stoiberite (Cu$_5$V$_2$O$_{10}$)
functional: r²SCAN+U+rVV10
B$_0$: 72 GPa

TaCo$_3$ in R-3m
functional: r²SCAN
heat of formation: -0.08 eV atom⁻¹

CaGeTe$_2$ in P4/mmm
functional: r²SCAN
calculated electronic band gap: 0.78 eV

Sc$_6$TeO$_{12}$ in R-3
functional: r²SCAN
mean atomic volume: 11.4 Å^3/atom

elpasolite-type Rb$_2$NaAlF$_6$
functional: G₀W₀@r²SCAN (with r²SCAN's spin-orbit coupling added)
calculated spin-orbit-corrected G0W0 minimum direct gap: 12.21 eV
calculated offset of the smallest direct gap above the band gap in G0W0 with SOC: 0.00 eV

MgTi$_2$O$_4$ spinel in Fd-3m
functional: GGA-PBEsol
magnetic moment per atom: 0.00 Bohr magnetons per atom

MnCr$_2$O$_4$ in Fd-3m
functional: r²SCAN+U
B$_0$: 187 GPa
experiment: bulk modulus = 199.2 GPa (powder, synchrotron XRD in diamond-anvil cell to 9 GPa)

C$_{14}$S$_4$F$_8$ in P2$_1$/c
functional: G₀W₀@r²SCAN
calculated spin-orbit-corrected G0W0 minimum direct gap: 4.81 eV
calculated offset of the smallest direct gap above the band gap in G0W0 with SOC: 0.30 eV